triclinic ordered Ta0.25Nb0.75P (P1, no. 1), neutral vacancy on the P sublattice (V_P) (site 1 of 4), 24-atom host supercell, chemical potentials taken from the elemental phases / GGA-PBE (remark: doubtful: it includes the strain energy of another functional's geometry) / energy of formation: 4.09 eV
monoclinic As4OsRu (P2/m, no. 10), neutral vacancy on the As sublattice (V_As) (next to 1 As, 2 Os and 1 Ru), 24-atom host supercell, chemical potentials taken from the elemental phases / GGA-PBE / energy of formation: 3.30 eV
cubic Co4NbTi (F-43m, no. 216), neutral Nb antisite on the Ti site (Nb_Ti), 24-site supercell / GGA-PBEsol / DOS near E_F (about ±0.4 eV): 1.440 states/eV per atom / spin polarization ratio near the Fermi energy: -9.01 % / maximum site-projected spin moment: 0.383 Bohr magnetons
trigonal AsIn3Sb2 (P3m1, no. 156), Pb substituting for In (Pb_In) (next to 3 As and 1 Sb), with 8.33% lead / GGA-PBE / DOS near E_F (about ±0.4 eV): 0.120 states/eV per atom
trigonal Al2GaSb3 (P3m1, no. 156) / GGA-PBE / ΔE_f: -0.16 eV per atom
monoclinic I2NbO (C2, no. 5), isolated sheet, 1-layer / r2SCAN+rVV10 / ΔE_f: -1.61 eV per atom
2H-NbS2 (P6_3/mmc, no. 194), isolated sheet, 3 ML / PBE+D3(BJ) / WF: 6.08 eV
AlB3N4 (Pm) / r²SCAN / computed energy gap: 3.31 eV
orthorhombic ordered AlAs0.5P0.5 (Pmc2_1, no. 26) / SevenNet-l3i5 (machine-learned potential) / formation energy referenced to the P63mc phases of AlAs and AlP: -0.912 meV/atom
trigonal Se4SnTa (P-3m1, no. 164) / PBE+D3(BJ) / DOS near E_F (about ±0.4 eV): 0.313 states/eV per atom
BaIn2Al2 (Imm2), (010) surface, 4.7 Å film / GGA-PBEsol / average distance from each atom to its closest neighbor: 2.897 Å / film thickness (nucleus to nucleus): 2.813 Å / shortest interatomic contact: 2.624 Å
GeSb2Te4, neutral Ge vacancy in a sheet, 28-atom cell / r²SCAN / computed maximum bandgap in the neighbourhood of the Fermi energy: 0.400 eV / computed energy gap between occupied and unoccupied states: 0.000 eV
orthorhombic Al4As2NSb (Pmm2, no. 25), P substituting for As (P_As) (site 1 of 2), 1/8 substitution / r²SCAN / unit-cell edge length a: 3.861 Å / b-axis length: 3.885 Å / c lattice constant: 10.68 Å / mean dopant–neighbour distance over the 4 closest atoms: 2.363 Å / volumetric strain based on volume per atom: -0.686 %
trigonal ordered Sn0.5Si0.5C (P3m1, no. 156) / GLLB-SC / harmonic mean of the directional hole effective masses: 0.447 m0
orthorhombic SSeSn (Imma, no. 74), (110) surface, 8.0 Å slab / r²SCAN / computed smallest valence-to-conduction band gap at the same k-point: 1.000 eV
MoWS2Se2 (P3m1), As substituting for Se (next to 3 Mo), 1 in 8 / PBE+D3(BJ) / unit-cell edge length a: 3.224 Å / c lattice constant: 12.27 Å / mean dopant–neighbour distance over the 3 closest atoms: 2.552 Å / volumetric strain based on volume per atom: -0.817 %
trigonal C3GePb3Sn (P3m1, no. 156), (11-20) surface, 7.9 Å slab / PET-OMAD-S (machine-learned potential) / surface energy per unit area: 0.88 J/m^2
hexagonal FeN2Ta (P-6m2, no. 187), (11-20) surface, 4.4 Å slab / GGA-PBE / WF: 4.03 eV
rock-salt CTi, (001) surface, 17.2 Å slab / GGA-PBEsol / average distance from each atom to its closest neighbor: 2.119 Å / film thickness (nucleus to nucleus): 15.13 Å / shortest interatomic contact: 2.065 Å
IrMn3, film, in (0001) orientation,, approx. thickness 8 Å, Al instead of the outermost Mn / GGA-PBE / DOS near E_F (about ±0.2 eV): 0.965 states/eV per atom
perovskite GeMgO3 (Pnma, no. 62), (100) surface, 7.7 Å slab / GGA-PBEsol / VBM depth below vacuum: 6.53 eV
NaInSe2 (R-3m), S substituting for Se, 1 in 14 / RPBE / computed maximum bandgap in the neighbourhood of the Fermi energy: 1.331 eV / computed energy gap between occupied and unoccupied states: 1.331 eV
orthorhombic Co2Sc2SiSn (Fmm2, no. 42) / GGA-PBE / ΔE_f: -0.28 eV per atom
bcc Fe, neutral N at an interstitial site (N_i), 32-atom host supercell, chemical potentials taken from the elemental phases / r²SCAN (remark: doubtful: it includes the strain energy of another functional's geometry) / energy of formation: 0.37 eV
α-SeSn (Pnma, no. 62), isolated sheet, 1-layer / r²SCAN / VBM depth below vacuum: 4.60 eV [experiment: SeSn (orthorhombic (GeS-type, Pnma)): ionisation energy 4.92 eV ((100) face, XPS secondary cut-off)]
monoclinic Cr2NiTe4 (C2/m, no. 12) / MACE-MPA-0 (machine-learned potential) (remark: without LO-TO splitting) / highest Γ-point phonon frequency: 206 cm^-1
cubic OZn (F-43m, no. 216), (110) surface, 6.5 Å slab / HSE06@PBE / computed smallest valence-to-conduction band gap at the same k-point: 2.952 eV [experiment: bulk OZn (zinc blende, F-43m): band gap 3.27 eV]
MgZn3S2Se2 (P3m1), (11-20) surface, 3.9 Å film / HSE06@PBE / E_vac − E_CBM: 2.96 eV
trigonal In3P2Sb (P3m1, no. 156) / r²SCAN / unit-cell edge length a: 4.324 Å / c lattice constant: 10.65 Å
orthorhombic Fe2Ni3 (Immm, no. 71) / EAM (force field) / lowest q = 0 optical phonon frequency ν_opt (minus sign if imaginary): 65.00 cm^-1
rhombohedral N2SiZn (R3m, no. 160) / GGA-PBE / harmonic mean of the directional hole effective masses: 0.533 m0 / G_H: 90.22 GPa / Hill-averaged Young's modulus: 229.5 GPa / elastic stiffness c11: 312.6 GPa / elastic stiffness c12: 110.1 GPa
tetragonal BaPtSi3 (I4mm, no. 107), Ir substituting for Pt (Ir_Pt), 1/5 substitution / SevenNet-0 (machine-learned potential) / energy of substitution: 0.32 eV